How well do first-principles methods describe CaNi2P2 (I4/mmm)?

Lattice constant c: calculated: DFT-PBEsol 9.259 Å; DFT-r2SCAN 9.315 Å | lab: 9.363 Å
Lattice constant a: calculated: DFT-r2SCAN 3.888 Å; DFT-PBEsol 3.865 Å | lab: 3.916 Å